| Crystal | Space group | System | measured | Theory | Remark | Result |
|---|---|---|---|---|---|---|
| CdAuSn | F4̄3m | - | - | r²SCAN | - | density of states within about 0.2 eV of the Fermi level 0.302 states/eV per atom; mean Fermi velocity 11.29 10⁵ m/s; Drude plasma energy (mean over directions) 6.754 eV; resistivity times mean free path, ρλ (mean over directions) 13.21 10⁻¹⁶ Ω m² |
| InGaBP₃ | P6₃mc | - | - | PET-MAD-S 1.6 (machine-learned potential) | - | volume 19 Å³/atom |
| Pd₂Ni₄ZnCd₅ | I4/mmm | at 4.5 GPa | - | HSE12s | - | density of states within about 0.4 eV of the Fermi level 0.272 states/eV per atom |
| zinc monosulfide | R3m | on the lattice of ZnSe | unstrained ZnS (cubic, F-43m): static permittivity = 8.37 (single crystal, 298 K) | r²SCAN | - | static permittivity 11 |
| PbSiCSn | P3m1 | - | - | r²SCAN | - | lowest optical phonon at the zone centre (negative if imaginary) 28.08 cm⁻¹ |
| Au3Zn | P63/mmc | - | - | MACE-MPA-0 (machine-learned potential) | - | elastic constant C44 5.36 GPa; Poisson's ratio (Hill average) 0.451 |
| PbTi₂O₅ | Pmmn | - | - | DSH | - | theoretical band gap 4.8 eV |
| Hg3Zn4Se7 | R3 | on the lattice of Cd3Zn4Se7 | - | HSE | without LO-TO splitting | top optical phonon 211 cm-1 |
| InGaS2 | I4/mcm | - | - | HSE | - | lowest optical phonon at the zone centre (negative if imaginary) 46.09 cm⁻¹ |
| MgInAlO₄ | R3m | +2% uniaxial strain along [0001] | - | r²SCAN | - | lattice constant a 3.262 Å; lattice constant c 25.61 Å; density 4.859 g/cm³; mean distance to the nearest neighbour 1.952 Å; shortest distance from O to its first shell of neighbours 1.878 Å; longest distance from O to its first shell of neighbours 2.184 Å |
| CuInGeS₄ | I4̄ | +2% biaxial strain in the (100) plane | - | HSE | - | theoretical band gap 2.3 eV |
| Mg₃Zn₂Sn | P4/mmm | - | - | GGA-PBEsol | - | volume 19 Å³/atom |
| Sr₂BN₂H | R3̄m | - | - | LDA | doubtful | hole mass (harmonic mean over directions) 5.198 m_e |
| B4N3P | Cm | - | - | HSE | - | theoretical smallest direct gap 2.048 eV |
| ScNbSe₄ | C2/m | - | - | r²SCAN | - | mean electron mass 0.33 m_e |
| Mg₂OS | Pmmn | at 2 GPa | - | PET-OMat-S (machine-learned potential) | - | volume 14 Å³/atom |
| diiron arsenide | P4/nmm | - | volume = 13.10 Å³/atom (diffraction) | r²SCAN | - | volume 14 Å³/atom |
| Cd3ZnTe3S | Pmm2 | -1% uniaxial strain along [001] | - | HSE | - | theoretical smallest direct gap 1.311 eV; energy relative to the unstrained cell 0.274 meV/atom; uniaxial stress, positive in tension -0.281 GPa |
| W₃TaRh₂ | Fmm2 | - | - | HSE | - | energy of formation 0.0 eV/atom |
| Ga5P4Sb | Imm2 | - | - | PET-MAD-S 1.6 (machine-learned potential) | - | bulk modulus 71 GPa |
| Ta2W2Al | I4/mmm | - | - | r2SCAN+rVV10 | - | theoretical band gap 0.0 eV |
| Ga₈N₅P₃ | P3m1 | - | - | BEEF-vdW | - | energy of formation -0.2 eV/atom |
| Ca3MgPSbI2 | Pm | on the lattice of Ca3MgPAsI2 | - | GGA-PBEsol | doubtful | mean electronic relative permittivity 7.499; long-wavelength refractive index (mean over directions) 2.738 |
| BaCaBiTaO₆ | Cm | - | - | r²SCAN | without LO-TO splitting | top optical phonon 761 cm-1 |